Simulation summary

Q: What does MGGAC give for hexagonal close-packed Ni?
A: The magnetic moment is 0.70 μB/atom.
Experimentally, Ni (fcc, Fm-3m) has a saturation moment per atom of 0.606 μB (0 K).

Q: What does r²SCAN give for SrAg intermetallic (space group #221) (lattice parameters set to SrMg values)?
A: The mean distance to the nearest neighbour is 3.635 Å and the mean distance from the Ag site to its 8 nearest neighbours is 3.635 Å.

Task: estimate the HSE result for LaAuSe2 (space group Pnnm).
Answer: density 7.104 g/cm³, mean distance to the nearest neighbour 2.590 Å, lattice constant a 6.592 Å, lattice constant b 7.590 Å, lattice constant c 4.614 Å and mean distance from the Se site to its first shell of neighbours 2.440 Å

Task: estimate the r2SCAN0 result for Ca3Zn5S5Se3 (space group #156).
Answer: calculated band gap 3.29 eV

Q: What does r²SCAN give for the strontium vanadium fluoride SrVF6 (space group #166) (biaxially strained by +1% in the (11-20) plane)?
A: The lowest optical phonon at the zone centre (negative if imaginary) is -209.4 cm⁻¹.

Task: estimate the r2SCAN+rVV10+SOC result for WMo2Se2Te4 (space group P3m1) (-1% biaxial strain in the (0001) plane).
Answer: energy relative to the unstrained cell 2.737 meV/atom and mean in-plane stress, positive in tension -1.810 GPa

Q: What does HSEsol give for ordered GaTe0.25Se0.25S0.5 (space group #8) (biaxially strained by +1% in the (100) plane)?
A: The calculated smallest direct gap is 1.419 eV.

Task: estimate the WC result for Sr2Ga2Al2Te5S3 (space group P1).
Answer: volume 28.7 Å³/atom

Task: estimate the BLYP result for the magnesium lanthanum copper germanide MgLaCu2Ge2 (space group #164).
Answer: density of states within about 0.2 eV of the Fermi level 0.438 states/eV per atom

Q: What does HSE give for D03 Fe3Ga (space group #225) (P = 4 GPa)?
A: The magnetic moment is 2.17 μB/atom.

Task: estimate the r²SCAN result for LaZnGa2 intermetallic (space group #166) (remark: without LO-TO splitting).
Answer: highest zone-center phonon 202 cm-1

Task: estimate the HSE result for ScPt2Ni intermetallic (space group #65).
Answer: density of states within about 0.4 eV of the Fermi level 0.197 states/eV per atom, spin polarisation near the Fermi level -36.13 % and largest spin moment on one atom 0.877 μB

Task: estimate the r2SCAN-L result for MoRhAl (space group I4mm).
Answer: density of states within about 0.2 eV of the Fermi level 0.629 states/eV per atom and mean Fermi velocity 2.888 10⁵ m/s

Task: estimate the N12 result for ordered GaP0.6Sb0.4 (space group #160) ([11-20] axis strained uniaxially by +1.6%).
Answer: energy relative to the unstrained cell 1.550 meV/atom and uniaxial stress, positive in tension 1.560 GPa

Task: estimate the GGA-PBEsol result for Au3Zn intermetallic (space group #123).
Answer: resistivity at 300 K 6.2 μΩ cm

Q: What does GGA-PBEsol give for ordered Cs0.5K0.5MgSb0.25As0.75 (space group #107)?
A: The electron effective mass is 0.15 m_e.

Task: estimate the PBEsol+D3 result for Sr2SnPbSi (space group Pm).
Answer: calculated band gap 0.00 eV

Task: estimate the r²SCAN result for the titanium palladium indium carbide Ti4PdInC2 (space group #187).
Answer: volume 14.0 Å³/atom

Q: What does GAM give for Co2TiAl intermetallic (space group #123)?
A: The density of states within about 0.2 eV of the Fermi level is 0.422 states/eV per atom, the mean Fermi velocity is 3.369 10⁵ m/s, the spin polarisation near the Fermi level is 65.49 % and the largest spin moment on one atom is 0.743 μB.
Experiment gives Co2TiAl (Fm-3m) an ordered moment of 0.35 μB (for Co).

Q: What does r²SCAN give for TiOsCoGa intermetallic (space group #216) (lattice parameters set to TiFeCoGa values) (remark: without LO-TO splitting)?
A: The highest zone-center phonon is 322 cm-1.

Q: What does SCAN0 give for wurtzite InAs (ε = +1.6% along [0001], all other strain components zero)?
A: The calculated band gap is 1.16 eV.
In experiments on InAs (wurtzite, P63mc), the band gap is 0.48 eV (nanostructure, 10 K, polarized photocurrent spectroscopy).

Q: What does LDA give for ordered RuGe0.5Si0.5 (space group #225)?
A: The volume is 12.7 Å³/atom.

Task: estimate the GFN1-xTB (tight binding) result for ordered Ga0.2Al0.8As (space group #119).
Answer: shear modulus (Hill average) 28.10 GPa, Young's modulus (Hill average) 73.63 GPa, Poisson's ratio (Hill average) 0.310, Vickers hardness (empirical estimate) 4.243 GPa, longitudinal speed of sound in a polycrystal 4.964 km/s and transverse speed of sound in a polycrystal 2.605 km/s

Task: estimate the r²SCAN result for the sodium potassium silver oxide NaK2AgO2 (space group #139).
Answer: volume 21.2 Å³/atom